Computed values

At the LAK level, the (0001) β-tin(IV) nitride surface (5.2-Å-thick slab) shows an ionization potential of 5.80 eV. Measurements on Sn3N4 (Fd-3m) find an ionisation energy of 5.9 eV (film).